DFT-PBEsol run on MgMnNNi₂ (P4/mmm) finished: net moment = 0.35 μB per atom
DFT-r2SCAN run on BiFeO₆Pb₂ (C2/m) (remark: not the ground state) finished: net moment = 0.30 μB per atom
DFT-HSE06 run on Au₈Cr (I4/mmm), (110) face, 12.2 Å thin film finished: net moment = 0.50 μB per atom
DFT-r2SCAN run on Cr₂V (I4/mmm), (001) face, 17.2 Å thin film (remark: doubtful) finished: net moment = 0.37 μB per atom
DFT-HSE06 run on U2SbN2 (P-3m1), (11-20) surface, 5.7 Å film finished: net moment = 0.60 μB per atom
DFT-PBEsol run on CoO (P6₃mc), (101̄0) face, 14.9 Å thin film (remark: not the ground state; doubtful) finished: net moment = 0.71 μB per atom
B3PW91 run on BaCl₂EuH₂ (Imma) finished: net moment = 1.17 μB per atom
DFT-HSE06 run on FeGaIr (P6̄2m), (101̄0) face, 10.3 Å thin film finished: net moment = 1.27 μB per atom
DFT-PBEsol run on MoV (Fd3̄m), (001) face, 10.6 Å thin film (remark: doubtful) finished: net moment = 0.29 μB per atom
WC run on CoPt₃ (P4/mmm), (110) face, 7.7 Å thin film (remark: doubtful) finished: net moment = 0.68 μB per atom
DFT-HSE06 run on CoFe₄Pt₃ (P1̄) finished: net moment = 2.01 μB per atom
DFT-HSE06 run on FeIr2Ni (I-4m2), (100) surface, 7.3 Å film finished: net moment = 1.25 μB per atom
DFT-r2SCAN run on AuCsTe₃U (Cmcm), (110) face, 4.2 Å thin film finished: net moment = 0.33 μB per atom
DFT-r2SCAN run on MoO₆V₂ (P4₂/mnm), (001) face, 16.5 Å thin film finished: net moment = 0.44 μB per atom
DFT-PBEsol run on As₂CuMg₂O₈ (P1̄) finished: net moment = 0.08 μB per atom
BLYP run on Zr2CoNiGe2 (P-4m2) finished: net moment = 0.09 μB per atom
r2SCAN+SOC run on GdNbO4 (I41/a), (101) surface, 4.7 Å film finished: net moment = 1.16 μB per atom
DFT-r2SCAN run on CoNi₂ (Immm) finished: net moment = 1.07 μB per atom
DFT-r2SCAN run on La2Ni7 (R-3m) finished: net moment = 0.15 μB per atom [experimental value: La2Ni7 (P63/mmc): saturation moment per atom = 0.06778 μB (polycrystal, in a saturating field, 5 K, magnetisation to 9 T)]
r2SCAN+rVV10 run on Mn2CuAs2O8 (P-1), (001) surface, 6.2 Å film finished: net moment = 0.85 μB per atom
DFT-r2SCAN run on Cu4MnSe4 (I-42m) finished: net moment = 0.36 μB per atom
PBEsol+U run on PrTeCl (P4/nmm), (100) surface, 4.4 Å film finished: net moment = 0.67 μB per atom
DFT-r2SCAN run on CoNi7 (Fm-3m) finished: net moment = 0.89 μB per atom
r2SCAN+D3(BJ)-ATM run on In2VO5 (Cmcm) finished: net moment = 0.12 μB per atom
r2SCAN+rVV10 run on L12 Fe₃Ga, (311) face, 6.5 Å thin film finished: net moment = 1.97 μB per atom
DFT-PBEsol run on Co₃FePd₂ (P3̄m1), (101̄0) face, 6.8 Å thin film finished: net moment = 1.45 μB per atom
DFT-HSE06 run on CoFe₄ (Fmmm), (001) face, 9.9 Å thin film finished: net moment = 2.69 μB per atom
DFT-r2SCAN run on VW (Fd3̄m), (001) face, 12.2 Å thin film finished: net moment = 0.32 μB per atom
HSE03 run on Mn₃N₂, thin (101)-oriented layer, ~11 Å thick, outermost Mn replaced by Fe finished: net moment = 1.80 μB per atom
DFT-PBEsol run on Al₅Co₂Ni₂Pt (P4/mmm), (101) face, 11.1 Å thin film finished: net moment = 0.09 μB per atom
r2SCAN+D3(BJ) run on Nb₃Te₈V (R3̄m) (remark: not the ground state) finished: net moment = 0.23 μB per atom
DFT (LDA) run on SeTeU (Pnma), (110) face, 5.5 Å thin film finished: net moment = 0.65 μB per atom